Computed values

Ga3P2As (P3m1) / PBE (remark: doubtful: it includes the strain energy of another functional's geometry) / formation energy: -0.3 eV per atom
Ge2Bi2Se5 (P-3m1) / LDA (remark: doubtful: it includes the strain energy of another functional's geometry) / formation energy: -0.3 eV per atom
TaWSe4 (Cm) / PBE (remark: doubtful: it includes the strain energy of another functional's geometry) / formation energy: -0.7 eV per atom
In2Ga2AlP5 (Imm2) / PBEsol / formation energy: -0.3 eV per atom
Al3BN4, sheet / LDA / formation energy: -1.0 eV per atom
NbWSn2S8 (Cm) / PET-OMAD-S (machine-learned potential) (remark: doubtful: it includes the strain energy of another functional's geometry) / formation energy: -0.5 eV per atom
rhombohedral Sb2Se3 / PBE+D3(BJ) / formation energy: -0.3 eV per atom [lab value: Sb2Se3 (Pnma): formation enthalpy -128 kJ/mol (at 298.15 K, by direct synthesis calorimetry)]
ordered Sn0.5Ge0.5O2 (Cmmm) / PBE+D3 (remark: doubtful: it includes the strain energy of another functional's geometry) / formation energy: -1.6 eV per atom
CdZn5S3Se3 (Cm) / PET-OMAD-S (machine-learned potential) / formation energy: -0.7 eV per atom
Sr2CaF6 (P-3m1) / LDA / formation energy: -4.2 eV per atom
SnGe (F-43m) / r2SCAN / formation energy: 0.0 eV per atom
Ta2O5 (Pmmn) / PBE (remark: doubtful: it includes the strain energy of another functional's geometry) / formation energy: -2.9 eV per atom [lab value: Ta2O5 (phase not stated): formation enthalpy -2090.9 kJ/mol (298 K)]
LaYO3 (P3m1) / r2SCAN (remark: doubtful: it includes the strain energy of another functional's geometry) / formation energy: -3.8 eV per atom
Fe2P-type Pd2Si / r2SCAN (remark: doubtful: it includes the strain energy of another functional's geometry) / formation energy: -0.7 eV per atom [lab value: formation enthalpy -240 kJ/mol (298 K)]
Fe2PtPd (Pmmm) / LDA (remark: doubtful: it includes the strain energy of another functional's geometry) / formation energy: -0.1 eV per atom
YCl (R-3m), freestanding sheet, 1 layer / rev-vdW-DF2 / formation energy: -1.6 eV per atom